Calculated properties

Task: estimate the r²SCAN result for KNiSn2O6 (C2/m).
Answer: mass density 4.51 g/cm3, ΔE vs. competing phases 58 meV per atom and cohesive energy (E_coh) 4.54 eV/atom

Q: What does r²SCAN give for AlFe₂Mo (Fm3̄m, No. 225)?
A: The magnetic moment is 0.00 μB/atom.

Q: What does r²SCAN give for GeMn₂Ni₃ (R3̄m, No. 166)?
A: The magnetic moment is 0.00 μB/atom.

In the lab, CrLiO2 (R-3m) shows an ordered moment of 2.68 μB (for Cr, give or take 0.13).
Q: What does r2SCAN+U give for CrLiO₂ (I4₁/amd, No. 141)?
A: The maximum atomic magnetic moment μ_max is 2.41 Bohr magnetons, the magnetization is 0.00 T and the energy of the lowest non-ferromagnetic order relative to the ferromagnetic state is -48 meV per magnetic atom.

Q: What does r²SCAN give for CrLaN₃ (C2/c, No. 15)?
A: The mass density is 5.21 g/cm3, the ΔE vs. competing phases is 156 meV per atom and the cohesive energy (E_coh) is 5.32 eV/atom.

Q: What does r²SCAN give for CuMn2F6 (P321)?
A: The average volume per atom is 12.2 Å^3/atom.

Q: What does r²SCAN give for AlLiMg₂S₄ (Pmn2₁, No. 31)?
A: The magnetic moment is 0.00 μB/atom.

Q: What does r²SCAN give for CaO₃Se (P2₁/c, No. 14)?
A: The mass density is 3.92 g/cm3, the ΔE vs. competing phases is -84 meV per atom and the cohesive energy (E_coh) is 4.66 eV/atom.

Task: estimate the r²SCAN result for EuIr₄La (F4̄3m, No. 216).
Answer: theoretical electronic band gap 0.00 eV

Q: What does r2SCAN+U give for O₄ScW (Pmc2₁, No. 26)?
A: The ΔHf is -2.83 eV/atom.

Task: estimate the r2SCAN+rVV10 result for AsTeTi (Immm, No. 71).
Answer: shear modulus μ 73 GPa and Young's modulus 174 GPa

Task: estimate the r2SCAN+rVV10 result for C₃Ni₂S₆Ta₆ (P3̄m1, No. 164).
Answer: maximum atomic magnetic moment μ_max 0.84 Bohr magnetons, magnetization 0.00 T, abs((N_↑ − N_↓)/(N_↑ + N_↓)) at EF 0.0 % and energy of the lowest non-ferromagnetic order relative to the ferromagnetic state -6 meV per magnetic atom